Simulation summary

Calculations on rock-salt yttrium arsenide [Fm$\bar{3}$m] with SevenNet-0 (machine-learned potential) yield a volume of 25.0 Å³/atom. As measured, it has a volume of 24.21 Å³/atom (diffraction).
With PET-OMat-S (machine-learned potential), we obtain for PdFe$_{2}$ [P$\bar{3}$m1] a volume of 13.3 Å³/atom.
Calculations on Hf$_{3}$Ta$_{2}$Se$_{8}$Te$_{2}$ [P3m1] (at a pressure of 1.5 GPa) with PBE+D3(BJ) yield a volume of 22.8 Å³/atom.
With rigid-ion Morse (force field), we obtain for GeSiO$_{4}$ [C2] (-0.8% isotropic strain within the (001) plane) a volume of 17.2 Å³/atom.
With PET-MAD-S 1.6 (machine-learned potential), we obtain for Cd$_{3}$F$_{2}$Br$_{4}$ [I4/mmm] a volume of 30.1 Å³/atom.
With DFT (PBEsol), we obtain for Pd3Ni3Zn2N2 [P4mm] a volume of 12.1 Å³/atom.
Calculations on In$_{3}$Ga$_{2}$Al$_{3}$P$_{8}$ [Cm] with DFT (r2SCAN) yield a volume of 22.2 Å³/atom.
With DFT (LDA), we obtain for MgPb$_{3}$O$_{4}$ [I4mm] (+2.25% isotropic strain within the (001) plane) a volume of 18.1 Å³/atom.
Calculations on A15 V3Ge [Pm-3n] (+3% uniaxial strain along [111]) with DFT (PBEsol) yield a volume of 13.2 Å³/atom. Measurements on unstrained V3Ge (Pm-3n) find a volume of 13.55 Å³/atom (diffraction).
Calculations on NaCrSe$_{2}$ [C2/m] (at a pressure of 1 GPa) with DFT (PBE) (remark: not the ground state) yield a volume of 20.6 Å³/atom. As measured, NaCrSe2 (R-3m) at ambient pressure has a volume of 20.34 Å³/atom (4 K, diffraction).
With DFT (PBE), we obtain for MoSiC$_{2}$ [P$\bar{4}$m2] (+1% isotropic strain within the (001) plane) a volume of 12.0 Å³/atom.
Calculations on t-zirconia (+1.6% uniaxial deformation along [100]) with rigid-ion Morse (force field) yield a volume of 11.1 Å³/atom. In the lab, unstrained ZrO2 (P42/nmc) shows a volume of 11.16 Å³/atom (diffraction).
With DFT (PBE), we obtain for Pb [I41/amd] a volume of 33.7 Å³/atom. Experimentally, Pb (Fm-3m) has a volume of 30.33 Å³/atom (diffraction).
With DFT (r2SCAN), we obtain for Pb$_{3}$HfTi$_{2}$O$_{9}$ [Cmmm] a volume of 12.9 Å³/atom.
With DFT (PBEsol), we obtain for rock-salt indium monotelluride (-2.4% isotropic strain within the (001) plane) a volume of 28.4 Å³/atom. Experimentally, unstrained InTe (Fm-3m) has a volume of 29.22 Å³/atom (diffraction).
With DFT (PBEsol), we obtain for CaPdF$_{6}$ [R$\bar{3}$] a volume of 14.3 Å³/atom. Experiment gives it a volume of 14.18 Å³/atom (diffraction).
With DFT (LDA), we obtain for SiO2 [P6222] a volume of 13.7 Å³/atom. As measured, it has a volume of 13.23 Å³/atom (diffraction).
With GFN1-xTB (tight binding), we obtain for GeSi$_{3}$C$_{3}$Sn [P3m1] (at a pressure of 3 GPa) a volume of 13.8 Å³/atom.
Calculations on LuAl3O6 [R3] with DFT (PBE) yield a volume of 9.8 Å³/atom.
Calculations on AgAlTe$_{2}$ (silver aluminum telluride) [P$\bar{3}$m1] (-1.5% isotropic strain within the (0001) plane) with DFT (PBEsol) yield a volume of 24.1 Å³/atom. In the lab, unstrained AgAlTe2 (I-42d) shows a volume of 29.31 Å³/atom (diffraction).
Calculations on Ba$_{2}$ZrTiO$_{6}$ [Fm$\bar{3}$m] (+1.6% isotropic strain within the (110) plane) with SevenNet-l3i5+D3(BJ) (machine-learned potential) yield a volume of 14.2 Å³/atom.
With RPBE, we obtain for Cd$_{2}$AsCl [R3m] (remark: doubtful: it relaxed to a cell whose proportions differ from the given one's by over 8%) a volume of 35.1 Å³/atom.
Calculations on CoTaSi$_{2}$ [Pnma] with DFT (PBE) yield a volume of 13.7 Å³/atom.
With DFT (PBE), we obtain for Li2GaAlGe2 [P-4m2] a volume of 18.4 Å³/atom.
With DFT (PBEsol), we obtain for InGaAl2SbAs3 [Pm] (at 3 GPa) a volume of 24.5 Å³/atom.
With CHGNet 0.3.0 (machine-learned potential), we obtain for CdGeAs2 [P3m1] (at 2 GPa) a volume of 25.7 Å³/atom.
Calculations on SnGeSi4 [P-1] (-1.5% uniaxial strain along [010]) with GFN1-xTB (tight binding) yield a volume of 23.6 Å³/atom.
Calculations on TaNbCN [P4/mmm] (+1.2% isotropic strain within the (100) plane) with DFT (r2SCAN) yield a volume of 11.1 Å³/atom.
With DFT (PBEsol), we obtain for KBiHf$_{2}$O$_{6}$ [Fm$\bar{3}$m] a volume of 13.6 Å³/atom.
Calculations on AuBiSe$_{2}$ [P3m1] (at a pressure of 8 GPa) with PET-OMat-S (machine-learned potential) yield a volume of 22.7 Å³/atom.
Calculations on Pt$_{3}$Ni$_{3}$Pb$_{2}$ [P$\bar{4}$m2] with vdW-DF-C09 yield a volume of 15.4 Å³/atom.
With DFT (PBEsol), we obtain for cubic SrF2 [Fm-3m] (+1% biaxial strain in the (110) plane) a volume of 16.1 Å³/atom. As measured, unstrained SrF2 (Fm-3m) has a volume of 16.26 Å³/atom (diffraction).